First-principles data

PtSn4 [Ccce], +2% biaxial strain in the (001) plane, other dimensions held by PBEsol → average nearest-neighbour interatomic distance 2.810 Å, shortest Sn–X distance (X in the first shell) 2.810 Å, distance from tin to the furthest atom in its first coordination sphere 3.101 Å
tetragonal Sn₂FeNbO₆ [No. 123], under 3 GPa by WC (remark: doubtful) → volume per atom 12 A^3/atom
cubic CaF₂ [No. 225] by PBE → electron effective mass m* 0.55 m₀
monoclinic Mo₄Se₃Te₅ [No. 6], -3% equibiaxial strain in (001) by LDA (remark: doubtful) → harmonic mean of the directional hole effective masses 0.773 m₀
cubic perovskite MgTiO₃ by r2SCAN → electron effective mass m* 0.52 m₀
HfTa2NbC4 [R3m] by LDA → volume per atom 11 A^3/atom
monoclinic Ta₂WTiO₈ [No. 6] by TPSS (remark: doubtful: it includes the strain energy of another functional's geometry) → formation energy from the elements -2.5 eV atom⁻¹
monoclinic GeTi₂O₆ [No. 5], lattice parameters set to HfTi₂O₆ values by PBEsol → lowest optical phonon frequency at Γ (imaginary shown as negative) 115.7 cm⁻¹, mean clamped-ion dielectric constant 3.303, static refractive index n(0) averaged over directions 1.817
tetragonal TaCo₂Al [No. 123] by PBE → Debye temperature from elastic constants 422.4 K
monoclinic FeCo₃Ge₂O₈ [No. 12] by PBE+U → volume per atom 11 A^3/atom
Na2NbSbO6 [R-3] by SevenNet-0 (machine-learned potential) → incompressibility 133 GPa
trigonal AuInSn₂ [No. 164] by PET-OMat-S (machine-learned potential) → volume per atom 29 A^3/atom
cubic BAs [No. 216] by PET-MAD-S 1.6 (machine-learned potential) → HV (empirical estimate) 18.06 GPa, vL (polycrystal) 7.451 km/s, polycrystalline shear wave velocity 4.796 km/s, Debye temperature from elastic constants 655.4 K [experimental value: Knoop hardness 19 GPa, Debye temperature 800 K (zincblende)]
marcasite-type OsAs₂ by PET-MAD-S 1.6 (machine-learned potential) → GH 134.0 GPa, polycrystalline Young's modulus (Hill) 315.1 GPa, Poisson's ratio (Voigt–Reuss–Hill average) 0.176, vL (polycrystal) 5.585 km/s, polycrystalline shear wave velocity 3.502 km/s, Debye temperature from elastic constants 444.5 K
orthorhombic YScIn₂N₄ [No. 25], ε_[100] = -0.8%, uniaxial by mBJ → electron effective mass m* 0.29 m₀
Ni3AgCu2Sn2 [Pmm2] by PET-OMat-S (machine-learned potential) → lowest optical phonon frequency at Γ (imaginary shown as negative) 85.84 cm⁻¹